DFT results

[SevenNet-l3i5 (machine-learned potential)] tetragonal In3O4Br (space group No. 123): atomic volume = 16 Å3/atom
[PBE+D3(BJ)] trigonal Pt3S2Se4 (space group No. 156), +0.5% (0001) biaxial strain: atomic volume = 19 Å3/atom
[PBE+D3(BJ)] InAuSe (space group Cmme) (remark: doubtful: it relaxed to a cell whose proportions differ from the given one's by over 8%): atomic volume = 32 Å3/atom
[SevenNet-0 (machine-learned potential)] paraelectric lithium niobate: atomic volume = 11 Å3/atom; vs lab value: volume 10.29 Å³/atom (diffraction)